α-NiS (P63/mmc) / PBE0 / lattice constant a: 3.484 Å / lattice constant c: 5.533 Å; vs experiment: a = 3.439, c = 5.351 Å (α, NiAs type, 298 K)
monoclinic TlGaSe2 / r²SCAN+D4 / lattice constant a: 10.891 Å / lattice constant b: 10.876 Å / lattice constant c: 16.156 Å / cell angle β: 100.65 degrees; vs experiment: a = 10.772, b = 10.771, c = 15.636 Å (monoclinic layered, literature crystal structure, on the paper's own axes)
monoclinic Tl2BiP2S7 (C2/c) / r2SCAN / lattice constant a: 23.335 Å / lattice constant b: 6.758 Å / lattice constant c: 18.845 Å / cell angle β: 120.56 degrees
cubic CdIn2S4 (Fd-3m) / r2SCAN / lattice constant a: 10.920 Å; vs experiment: a = 10.797 Å
monoclinic LiSrBO3 (P21/c) / optB88-vdW / lattice constant a: 6.479 Å / lattice constant b: 6.718 Å / lattice constant c: 7.704 Å / cell angle β: 122.52 degrees; vs experiment: a = 6.476, b = 6.684 Å (diffraction, on the paper's own axes)
tetragonal SrO2 (I4/mmm) / LAK / lattice constant a: 3.573 Å / lattice constant c: 6.709 Å; vs experiment: a = 5.03 Å (CaC2 type, larger face-centred tetragonal cell)
trigonal Ba3Bi2TeO9 (P-3c1) / PBE / lattice constant a: 6.260 Å / lattice constant c: 15.005 Å; vs experiment: a = 6.183, c = 14.864 Å (diffraction)
Ba4Au3Ge20 (Pm-3n) / SCAN / lattice constant a: 10.786 Å; vs experiment: a = 10.799 Å (diffraction)
beta-RuP4 (P-1) / PBE+D3 / lattice constant a: 4.693 Å / lattice constant b: 7.125 Å / lattice constant c: 7.498 Å / cell angle α: 111.18 degrees / cell angle β: 90.35 degrees / cell angle γ: 100.44 degrees; vs experiment: a = 4.713 Å (diffraction, on the paper's own axes)
orthorhombic CuTe / rev-vdW-DF2 / lattice constant a: 3.215 Å / lattice constant b: 4.000 Å / lattice constant c: 7.060 Å; vs experiment: a = 3.15 Å (powder X-ray diffraction, on the paper's own axes)
cubic TaC / HSE06+D3 / lattice constant a: 4.408 Å; vs experiment: a = 4.45 Å
α-Sn (Fd-3m) / PBEsol / lattice constant a: 6.539 Å; vs experiment: a = 6.483 Å (90 K)
trippkeite (CuAs2O4) / vdW-DF3-opt2 / lattice constant a: 8.649 Å / lattice constant c: 5.592 Å; vs experiment: a = 8.57 Å (trippkeite, X-ray powder diffraction)
hexagonal InGaO3 / AM05 / lattice constant a: 3.329 Å / lattice constant c: 12.075 Å; vs experiment: a = 3.31, c = 12.039 Å (diffraction)
VOCl (Pmmn) / optB86b-vdW / lattice constant a: 3.261 Å / lattice constant b: 3.746 Å / lattice constant c: 7.895 Å; vs experiment: a = 3.295 Å (powder X-ray Rietveld refinement, on the paper's own axes)
rock-salt ZrN / OFR2 / lattice constant a: 4.574 Å; vs experiment: a = 4.577 Å (fcc)